DFT results

LaYO3 [R-3] (at 6 GPa) was studied in AM05, where its volume equals 15.1 Å³ per atom. Within PBEsol, Ga4NP3 [Pm-3m] is found to have a volume of 14.9 Å³ per atom. HgPb3Te4 [P4/mmm] (at 4 GPa) was studied in vdW-DF-cx, where its volume equals 30.4 Å³ per atom. S6SnTiZr [R3] (+1% biaxial strain parallel to (0001)) was studied in HSE06+D3, where its volume equals 22.5 Å³ per atom. α-Cu4Ti (+4.5% biaxial strain parallel to (001)) was studied in PBEsol, where its volume equals 12.4 Å³ per atom. Within PBEsol, AsGa5InSb5 [P3m1] is found to have a volume of 28.5 Å³ per atom. Within HSE06, AsAu2Cs4P [Amm2] (ε_[100] = -0.8%, uniaxial) is found to have a volume of 36.6 Å³ per atom. In the lab, CoFe (Pm-3m) shows a volume of 11.66 Å³/atom (diffraction). Within PBEsol, CoFe [C2/m] is found to have a volume of 9.8 Å³ per atom. In the lab, PbSe (Fm-3m) shows a volume of 28.71 Å³/atom (diffraction). Within r2SCAN+rVV10, lead selenide [I4/mmm] is found to have a volume of 29.0 Å³ per atom. Within PBEsol, AsSc3Te5Y3 [Cm] is found to have a volume of 25.7 Å³ per atom. Within SevenNet-l3i5 (machine-learned potential), W2Ir3Ni3 [P-6m2] is found to have a volume of 13.6 Å³ per atom. Within PBEsol, AgPd2Zn [P4/mmm] (Cmmm starting structure) is found to have a volume of 14.7 Å³ per atom. Within LDA, LiO6RuSr2 [I4/m] (remark: doubtful) is found to have a volume of 11.2 Å³ per atom. Within SevenNet-0 (machine-learned potential), CrN4V2W [P3m1] (ordered P3m1 structure with 14% unlike-atom pairs) is found to have a volume of 9.2 Å³ per atom. Co5Ni3Pt2 [P3m1] was studied in r2SCAN, where its volume equals 11.9 Å³ per atom. In the lab, unstrained V4O9 (Pnma) shows a volume of 11.76 Å³/atom (diffraction). V4O9 [Pnma] (+0.5% uniaxial strain along [010]) was studied in HISS, where its volume equals 11.7 Å³ per atom. Al2CuTi2 [R3m] (ε_[0001] = -2%, uniaxial) was studied in PET-OMAD-S (machine-learned potential), where its volume equals 15.3 Å³ per atom. HfZr6In [Cmmm] (P4/mmm order) was studied in PBEsol (remark: doubtful: it relaxed to a cell whose proportions differ from the given one's by over 8%), where its volume equals 21.9 Å³ per atom. Within PBEsol, Ag2HgSiSe2Te2 [Fmm2] is found to have a volume of 27.9 Å³ per atom. Within MS-B86bl, Ga2Hf3 [P4/mbm] is found to have a volume of 19.0 Å³ per atom. Within optB88-vdW, MoSe7TeW3 [P3m1] is found to have a volume of 21.8 Å³ per atom. MnCoGe [P63/mmc] was studied in SevenNet-l3i5 (machine-learned potential), where its volume equals 12.3 Å³ per atom. Experiment gives C2N4O4S3 (C2/c) at ambient pressure a volume of 15.61 Å³/atom (293 K, diffraction). Within r2SCAN+D3(BJ), C2N4O4S3 [C2/c] (at 3 GPa) is found to have a volume of 13.0 Å³ per atom. Experiment gives unstrained BN (F-43m) a volume of 5.91 Å³/atom (diffraction). BN [F-43m] (-1% biaxial strain in the (111) plane) was studied in PBEsol, where its volume equals 5.8 Å³ per atom.